HSE06 run on In4Sn3O12 [P-1] finished: V/N = 12 Å³/atom
r2SCAN run on Pb₂Lu₂O₇ [Fd-3m] finished: V/N = 13 Å³/atom
r2SCAN run on Ti3O5 [C2/m] finished: V/N = 11 Å³/atom; vs measured: volume = 10.93 Å³/atom (diffraction)
r2SCAN run on CaTi₃N₄ [R-3m] finished: V/N = 10 Å³/atom
r2SCAN run on TmFe5B2 [Immm] finished: V/N = 12 Å³/atom
r2SCAN+U+rVV10 run on In₂V₂O₇ [C2/m] finished: V/N = 13 Å³/atom
r2SCAN run on CaHg₅In₂ [I4/mmm] finished: V/N = 25 Å³/atom
HSEsol run on Tl₂SeBr₆ [I4/m] finished: V/N = 30 Å³/atom
r2SCAN+rVV10 run on Cd₂SeS [I-42d] finished: V/N = 27 Å³/atom
r2SCAN run on LaGdO₂ [R-3m] finished: V/N = 16 Å³/atom
HSE06 run on magnesite (MgCO₃) finished: V/N = 9 Å³/atom; vs measured: volume = 9.31 Å³/atom (diffraction)
r2SCAN+rVV10 run on Li₂Sr₂Zn [C2/c] finished: V/N = 31 Å³/atom
r2SCAN+rVV10 run on IrSbSe₄ [C2/m] finished: V/N = 24 Å³/atom
r2SCAN+rVV10 run on Sc4Bi3Se [R-3m] finished: V/N = 25 Å³/atom
HSE06 run on Ba₄Zr₃O₁₀ [I4/mmm] finished: V/N = 16 Å³/atom
HSE06 run on BaCaSi [Pnma] finished: V/N = 33 Å³/atom
r2SCAN run on MoN [P63/mmc] finished: V/N = 10 Å³/atom; vs measured: MoN (P63mc): volume = 10.01 Å³/atom (diffraction)
r2SCAN run on Y₁₂Cu₅Sn [Immm] finished: V/N = 26 Å³/atom
r2SCAN run on Y6IrO12 [R-3] finished: V/N = 14 Å³/atom
optB86b-vdW run on HfTe₄ [P2₁/m] finished: V/N = 33 Å³/atom
r2SCAN run on NaTaN₂ [I-42d] finished: V/N = 16 Å³/atom
r2SCAN run on CuMg2InSe4 [Cm] finished: V/N = 25 Å³/atom
r2SCAN+U run on LiCrP₂O₇ [P2₁] finished: V/N = 11 Å³/atom; vs measured: volume = 11.38 Å³/atom (296 K, diffraction)
r2SCAN+rVV10 run on TlIBr [I4/mmm] finished: V/N = 38 Å³/atom